DFT results

When gallium bismuth telluride (Ga2BiTe) in P4/mmm is calculated with r2SCAN+rVV10, the incompressibility is 57 GPa. We ran r²SCAN on low-temperature tetragonal La2CoO4 and found that its incompressibility is 132 GPa. When Zr2SiAs3 in P-4m2 is calculated with r²SCAN, the incompressibility is 120 GPa. When MnSeO3 (manganese(II) selenite) in P21/c is calculated with r2SCAN+U, the incompressibility is 59 GPa. We ran r2SCAN+rVV10 on Ag2TeBr6 in R-3 and found that its incompressibility is 19 GPa. When Sr2CuIrO6 in I4/m is calculated with r2SCAN+U, the incompressibility is 141 GPa. We ran r2SCAN+rVV10 on K2LiAlP2 in Ibam and found that its incompressibility is 34 GPa. When titanium iron germanide (Ti16Fe15Ge) in Fm-3m is calculated with r²SCAN, the incompressibility is 69 GPa. We ran PBEsol on scandium titanium tungsten boride (Sc8Ti9WB36) in R-3m and found that its incompressibility is 240 GPa. We ran r2SCAN+rVV10 on SnBr2F2 in C2/c and found that its incompressibility is 11 GPa. We ran r²SCAN on potassium barium tungsten oxide (KBa7W8O32) in I-4 and found that its incompressibility is 56 GPa. When YB2C2 in P4/mbm is calculated with r²SCAN, the incompressibility is 185 GPa. As measured, YB2C2 (P4/mbm) has a bulk modulus of 116 GPa (polycrystal). When ZrNb2Fe9 intermetallic in R-3m is calculated with r²SCAN, the incompressibility is 164 GPa. When niobium chromium silicide (NbCrSi) in P-62m is calculated with PBEsol, the incompressibility is 227 GPa. When FeCoNi3 intermetallic in Cmcm is calculated with r²SCAN, the incompressibility is 212 GPa. We ran r²SCAN on rubidium europium fluoride (Rb2EuF5) in Pnma and found that its incompressibility is 38 GPa. When Pd5Al2Si in Pbam is calculated with r²SCAN, the incompressibility is 171 GPa. We ran r²SCAN on Li2Mg6Cu intermetallic in P-62m and found that its incompressibility is 37 GPa. When copper indium tin selenide (CuIn31Sn16Se16) in P2 is calculated with r2SCAN+rVV10, the incompressibility is 42 GPa. When ZrTe (zirconium monotelluride) in P4/nmm is calculated with r²SCAN, the incompressibility is 42 GPa. We ran r²SCAN on samarium copper tungsten oxide (SmCuW2O8) in P-1 and found that its incompressibility is 104 GPa. When Ni5Rh3 in Cmmm is calculated with r²SCAN, the incompressibility is 228 GPa. When Rb3K3Zn4Sn3Se13 in R3m is calculated with r2SCAN+rVV10, the incompressibility is 12 GPa. When Sr12Co10O27 in P1 is calculated with r²SCAN, the incompressibility is 102 GPa.